First-principles data

HfSe5 (Cmcm, No. 63) by PET-OMAD-S+D3(BJ) (machine-learned potential) -> shear modulus (VRH average) 19.44 GPa, aggregate Young's modulus Y (VRH) 49.87 GPa, ω_max(Γ) of the simulation cell 283.5 1/cm, Poisson's ratio (Voigt–Reuss–Hill average) 0.283
CdZn4Te5 (P3m1) by PET-OMat-S (machine-learned potential) -> bulk modulus B0 41 GPa
ZrO2 (zirconium dioxide) (P42/nmc, No. 137), +1.5% shear strain between [100] and [001] by PBEsol0 -> calculated smallest direct gap 6.492 eV [measured: ZrO2 (tetragonal, P42/nmc): smallest direct gap = 5.87 eV (film, nanostructure, 5 nm layers in Al2O3 nanolaminate, Al2O3 absorption subtracted, optical transmission and reflection)]
TaCo2Ga (Fm-3m), -2.4% biaxial strain in the (001) plane by LDA -> magnetic moment per atom 0.27 Bohr magnetons per atom
YLaCN2O2 (P3m1, No. 156), at 15 GPa by evGW0@PBEsol -> calculated electronic band gap 5.48 eV
TaZr4HfN6 (P3m1, No. 156) by LDA -> mean atomic volume 11.3 Å³ per atom
GeSb2S4 (R-3m, No. 166) by HSE06 -> calculated smallest direct gap 0.782 eV
AlLaSeS (Pm, No. 6) by TPSS (remark: doubtful) -> directional harmonic mean hole mass ⟨1/mh*⟩⁻¹ 0.537 m₀
Mo4IrPt3 (Amm2) by r²SCAN+SOC -> mean atomic volume 15.0 Å³ per atom
ZnPdMgSr (R3m, No. 160) by r2SCAN -> phonon-limited basal-plane resistivity at 300 K 12.89 uOhm cm, e-ph resistivity at 300 K (I ∥ c) 36.82 uOhm cm, e-ph coupling constant 0.413, mean free path of electrons at 300 K 8.462 nm
InNiZnSc (F-43m, No. 216) by HSE06 (remark: without LO-TO splitting) -> highest-frequency Γ mode without LO–TO splitting 239 1/cm
AuRbCsF6 (Cm, No. 8), +2% biaxial strain in the (010) plane by r2SCAN (remark: without LO-TO splitting) -> highest-frequency Γ mode without LO–TO splitting 574 1/cm
CuTi2Ge (P4/mmm, No. 123), +1% biaxial strain in the (001) plane by r2SCAN -> lattice parameter a 3.978 Å, lattice parameter c 3.738 Å, theoretical density 6.508 g/cm^3, average nearest-neighbour interatomic distance 2.730 Å, shortest center-to-vertex distance in the Ti coordination polyhedron 2.730 Å, first-shell Ti bond distance (max.) 2.813 Å
In2Al2AsN3 (P3m1) by PBEsol -> heat of formation -0.44 eV atom⁻¹
L12 GaFe3 by r2SCAN -> mean atomic volume 12.1 Å³ per atom [measured: volume = 12.45 Å³/atom (diffraction)]
WVSiGe3 (Amm2) by LDA -> electronic DOS in a window of about ±0.2 eV centered on the Fermi energy 0.369 states/eV per atom
Al2InNi3 (P4/mmm, No. 123) by HSE12s -> mean atomic volume 12.8 Å³ per atom
TaHfSi (Fmmm), on the lattice of TaNbSi by HSE06 -> electronic DOS in a window of about ±0.2 eV centered on the Fermi energy 0.407 states/eV per atom
CoRhTa (P63/mmc, No. 194) by r2SCAN -> heat of formation -0.32 eV atom⁻¹
NbTiC2 (R3m, No. 160), on the lattice of TiCrC2 by PBEsol -> electronic DOS in a window of about ±0.2 eV centered on the Fermi energy 0.369 states/eV per atom, ⟨vF⟩ 3.834 10⁵ m/s
NbRhCoZn (I-4m2), at 20 GPa by BEEF-vdW -> min. optical phonon freq. at Γ (imag. as negative) 183.1 1/cm
ZnIn2Ba3 (P4/mmm, No. 123), on the lattice of Ba3Mg2Zn by AM05 -> electronic DOS in a window of about ±0.2 eV centered on the Fermi energy 0.796 states/eV per atom
LaSrO4 (Cm, No. 8), +1.5% biaxial strain in the (100) plane by r2SCAN -> strain energy 1.917 meV per atom, average in-plane stress (σxx + σyy)/2 (tensile > 0) 1.230 GPa
ZnCuNiY (R3m, No. 160) by HSE06 -> calculated electronic band gap 0.00 eV